Calculated properties

monoclinic AsK3S11Ta2 (Cc, no. 9) by LAK -> length of lattice vector a 14.474 Å, b-axis length 12.654 Å, unit-cell parameter c 9.704 Å, lattice angle β 100.46 deg
triclinic InP2Se6Tl (P-1, no. 2) by r²SCAN -> length of lattice vector a 6.530 Å, b-axis length 7.838 Å, unit-cell parameter c 12.259 Å, interaxial angle alpha 101.48 deg, lattice angle β 93.61 deg, unit cell angle ∠(a, b) 111.84 deg
PrScO3 (Pnma) by SCAN -> length of lattice vector a 5.790 Å, b-axis length 8.039 Å, unit-cell parameter c 5.603 Å; vs measured: a = 5.78, b = 8.024, c = 5.607 Å (orthorhombic perovskite, Pnma setting, powder X-ray diffraction, on the paper's own axes)
Cd4As2Br3 (Pa-3) by HSE06 -> length of lattice vector a 12.863 Å; vs measured: a = 12.625 Å (150 K, diffraction)
anti-CdI2-type CTa2 by PBE -> length of lattice vector a 3.122 Å, unit-cell parameter c 4.962 Å; vs measured: a = 3.091 Å (α, hexagonal)
monoclinic CsInTe2 (C2/c, no. 15) by PBEsol -> length of lattice vector a 12.347 Å, b-axis length 12.345 Å, unit-cell parameter c 18.081 Å, lattice angle β 100.59 deg
chalcopyrite AgAlS2 (I-42d, no. 122) by vdW-DF3-opt2 -> length of lattice vector a 5.704 Å, unit-cell parameter c 10.382 Å; vs measured: a = 5.707, c = 10.28 Å (chalcopyrite, 298 K)
Li2In2GeSe6 (Cc) by optB88-vdW -> length of lattice vector a 12.856 Å, b-axis length 7.496 Å, unit-cell parameter c 12.827 Å, lattice angle β 110.25 deg; vs measured: a = 12.723, b = 7.453, c = 12.67 Å (single crystal, 296 K, single-crystal diffraction, on the paper's own axes)
M'-O4TaY by r2SCAN+rVV10 -> length of lattice vector a 5.105 Å, b-axis length 5.427 Å, unit-cell parameter c 5.293 Å, lattice angle β 96.45 deg; vs measured: a = 5.295, b = 5.46, c = 5.108 Å (M' monoclinic, 300 K, P2/a setting, powder XRD, on the paper's own axes)
cubic Mo3Sb7 (Im-3m, no. 229) by LAK -> length of lattice vector a 9.766 Å; vs measured: a = 9.559 Å (cubic Ir3Ge7-type, single crystal, X-ray diffraction)
orthorhombic B2CsNbO6 (Pmn21, no. 31) by vdW-DF2 -> length of lattice vector a 7.672 Å, b-axis length 4.072 Å, unit-cell parameter c 9.895 Å; vs measured: a = 7.527, b = 3.988, c = 9.717 Å (diffraction, on the paper's own axes)
C15 Al2Ca by PBE0 -> length of lattice vector a 8.006 Å; vs measured: a = 8.04 Å (C15 (Cu2Mg type), diffraction)
orthorhombic Ba3Er2P4S16 (Pbcn, no. 60) by revTPSS -> length of lattice vector a 19.175 Å, b-axis length 10.318 Å, unit-cell parameter c 12.638 Å; vs measured: a = 19.078, b = 10.241, c = 12.568 Å (293 K, diffraction, on the paper's own axes)
LiGaS2 (Pna21) by BEEF-vdW -> length of lattice vector a 6.612 Å, b-axis length 7.910 Å, unit-cell parameter c 6.311 Å; vs measured: a = 6.513, b = 7.863, c = 6.218 Å (orthorhombic Pna21, single crystal, X-ray diffraction, on the paper's own axes)
1T-S2Zr by vdW-DF-cx -> length of lattice vector a 3.635 Å, unit-cell parameter c 5.790 Å; vs measured: a = 3.661 Å (CdI2 type)
L12 AuCu3 (Pm-3m, no. 221) by HSEsol -> length of lattice vector a 3.723 Å; vs measured: a = 3.749 Å (AuCu3 I, single crystal, 298 K, X-ray diffraction)